First-principles data

Formula	Symmetry	System	experiment	Method	Remark	Result
MoSe2	-	sheet, +0.75% biaxial strain in its plane	-	MS2	-	ionization potential 5.52 eV
cubic AgAuMg$_{2}$	Fm$\bar{3}$m, #225	(111) plane strained biaxially by +1.5%	-	GGA-PBE	doubtful	energy relative to the unstrained cell 3.555 meV/atom
trigonal MoNbSe$_{3}$Te	P3m1, #156	-	-	DFT-LDA	-	volume 21.4 Å³ per atom
monoclinic hafnium dioxide	P2$_{1}$/c, #14	(100) plane strained biaxially by +3%	unstrained HfO2 (monoclinic, P21/c): smallest direct gap 5.61 eV (powder, 300 K, diffuse reflectance)	HSE06@PBE	-	theoretical smallest direct gap 5.931 eV
trigonal ordered Ga$_{0.5}$In$_{0.5}$Sb	P3m1, #156	-	-	GGA-PBEsol	-	energy of formation -0.06 eV per atom
monoclinic Sn$_{8}$SSe$_{4}$Te$_{3}$	Pm, #6	-	-	rev-vdW-DF2	-	hole mass (harmonic mean over directions) 0.317 m_e
monoclinic InPS$_{2}$Te$_{2}$	C2, #5	-	-	PBE+D3(BJ)	-	theoretical band gap 0.22 eV
cubic PtW$_{3}$	Pm$\bar{3}$m, #221	-	-	SevenNet-l3i5 (machine-learned potential)	-	shear modulus (Hill average) 64.73 GPa; Young's modulus (Hill average) 181.3 GPa; elastic constant C11 339.0 GPa; elastic constant C12 284.5 GPa; elastic constant C44 114.0 GPa; Poisson's ratio (Hill average) 0.400
CdZnSSe	P3m1	-1.2% biaxial strain in the (0001) plane	-	SevenNet-0 (machine-learned potential)	-	lowest optical phonon at the zone centre (negative if imaginary) 48.59 cm⁻¹
hexagonal MoNbS$_{4}$	P$\bar{6}$m2, #187	-	-	rev-vdW-DF2	-	energy of formation -1.11 eV per atom
tetragonal Zn$_{4}$GeSiO$_{8}$	I$\bar{4}$, #82	-	-	PW91	doubtful: it includes the strain energy of another functional's geometry	energy of formation -1.85 eV per atom
orthorhombic VWO$_{4}$	Cmmm, #65	-	-	RPBE	-	density of states within about 0.2 eV of the Fermi level 0.400 states/eV per atom; spin polarisation near the Fermi level 74.97 %; largest spin moment on one atom 1.770 μB